Crystal & Space group & Case & Method & Remark & Result & observed \\
\hline
ordered Sn0.6Ge0.3Si0.1 & No. 160 & - & GFN1-xTB (tight binding) & without LO-TO splitting & highest Γ-point phonon frequency 348 cm⁻¹ & - \\
quadruple perovskite Mn7BiO12 & No. 8 & - & PBE+U & - & length of lattice vector a 10.72 Å; cell parameter along the b axis 7.533 Å; c-axis length 7.612 Å; lattice parameter β (conventional cell) 134.6 deg & a = 7.545, c = 7.536 Å (monoclinic quadruple perovskite, 300 K, Im setting, neutron powder diffraction, on the paper's own axes) \\
ThAu & Cmcm & +1% biaxial strain in the (001) plane & r²SCAN+SOC & - & N(E) within ~0.2 eV of EF 1.020 states/eV per atom; ⟨vF⟩ 3.220 10⁵ m/s & - \\
CaZrPd4P4 & C2/m & +1% biaxial strain in the (100) plane & GGA-PBE & - & N(E) within ~0.2 eV of EF 0.347 states/eV per atom; strain energy per atom 1.314 meV/atom; mean biaxial stress (tension positive) 1.372 GPa & - \\